- HfSn3O6 (P4/mmm), at 2 GPa: optB88-vdW mean atomic volume 13.9 Å³/atom
- VW2NbS8 (Pmm2, #25): PBE+D3(BJ) mean atomic volume 17.5 Å³/atom
- InAlPSb (R3m, #160), (0001) biaxial strain, ε = +2%: r²SCAN+D3(BJ) mean atomic volume 27.9 Å³/atom
- HfSi2CGe2 (Imm2, #44): DFT (PBEsol) mean atomic volume 18.3 Å³/atom
- ZnSiO3 (zinc metasilicate) (C2/m, #12): rigid-ion Morse (force field) (remark: doubtful: it relaxed to a cell whose proportions differ from the given one's by over 8%) mean atomic volume 10.8 Å³/atom [lab value: ZnSiO3 (C2/c): volume 11.05 Å³/atom (diffraction)]
- CuInSe2 (copper indium diselenide) (R3m, #160), -1% strain applied along the [11-20] axis: PET-OMat-S (machine-learned potential) mean atomic volume 25.2 Å³/atom [lab value: unstrained CuInSe2 (I-42d): volume 24.26 Å³/atom (diffraction)]
- ScTaPd2Si2 (R3m, #160): PET-OMat-S (machine-learned potential) mean atomic volume 18.0 Å³/atom
- SnO2 (stannic oxide) (C2, #5): DFT (PBEsol) mean atomic volume 26.8 Å³/atom [lab value: SnO2 (P42/mnm): volume 11.91 Å³/atom (diffraction)]
- Mn2AlSb (P2_1, #4), (100) biaxial strain, ε = -1.6%: DFT (PBE) mean atomic volume 14.9 Å³/atom
- NaCl-type tin(II) sulfide, (001) biaxial strain, ε = -1%: SevenNet-l3i5 (machine-learned potential) mean atomic volume 24.6 Å³/atom [lab value: unstrained SnS (Fm-3m): volume 24.39 Å³/atom (diffraction)]
- MnFeAlAs (P2_1, #4), +2% strain applied along the [100] axis: DFT (PBEsol) mean atomic volume 12.7 Å³/atom
- half-Heusler TaFeSb: r2SCAN meta-GGA mean atomic volume 17.3 Å³/atom
- PbCdS2 (I4/mcm, #140): SevenNet-0 (machine-learned potential) mean atomic volume 23.4 Å³/atom
- InGaS2Te (Imm2): PET-MAD-S 1.6 (machine-learned potential) mean atomic volume 28.8 Å³/atom
- rock-salt VN (Fm-3m): AM05 mean atomic volume 8.5 Å³/atom [lab value: volume 8.82 Å³/atom (293 K, diffraction)]
- rock-salt yttrium monotelluride: PET-MAD-S 1.6 (machine-learned potential) mean atomic volume 29.1 Å³/atom [lab value: volume 28.57 Å³/atom (diffraction)]
- La2ScLuO6 (Pm, #6): CHGNet 0.3.0 (machine-learned potential) mean atomic volume 14.8 Å³/atom
- NbWSi4 (Cmmm): MACE-MPA-0 (machine-learned potential) mean atomic volume 13.9 Å³/atom
- BaTiTe3 (P6_3/mmc, #194), (0001) biaxial strain, ε = -1%: DFT (PBE) mean atomic volume 31.9 Å³/atom
- SrAl2PbO6 (R32, #155): DFT (PBE) mean atomic volume 11.0 Å³/atom
- FeRhNi2 (Fm-3m, #225): DFT-LDA (remark: doubtful: a missing or small moment may come from starting with too little spin, or none) mean atomic volume 10.9 Å³/atom
- Li4Rh2CdPb (R3m, #160): DFT (PBE) mean atomic volume 16.2 Å³/atom
- K6ZnSe4 (P6_3mc, #186), under 1.5 GPa pressure: PET-MAD-S 1.6 (machine-learned potential) mean atomic volume 30.2 Å³/atom
- Sc2ZrAs2S2 (Pmmm, #47), (010) biaxial strain, ε = +1.5%: DFT (PBEsol) mean atomic volume 21.2 Å³/atom
- CdSnSeTe (P-6m2): rev-vdW-DF2 mean atomic volume 36.2 Å³/atom
- HfSi2O6 (C222, #21): DFT-LDA mean atomic volume 16.7 Å³/atom
- thiospinel CuTi2S4: DFT (PBE) mean atomic volume 18.0 Å³/atom [lab value: volume 17.89 Å³/atom (293 K, diffraction)]
- CdZn2Te3 (Cm, #8), Cm-type order, 39% pairs of dissimilar atoms: PET-OMat-S (machine-learned potential) mean atomic volume 31.7 Å³/atom
- SnGeO4 (P2/c, #13): WC mean atomic volume 10.8 Å³/atom
- AgNbO3 (silver niobium oxide) (Pm-3m, #221): DFT (PBE) mean atomic volume 12.7 Å³/atom [lab value: AgNbO3 (Pbcm): volume 12.15 Å³/atom (292 K, diffraction)]
- InAlO3 (P6_3/mmc, #194), (0001) biaxial strain, ε = +0.75%: r2SCAN meta-GGA mean atomic volume 11.0 Å³/atom
- YMn3Nb3Ge6 (P6mm, #183), (0001) biaxial strain, ε = -0.8%: DFT (PBEsol) mean atomic volume 15.9 Å³/atom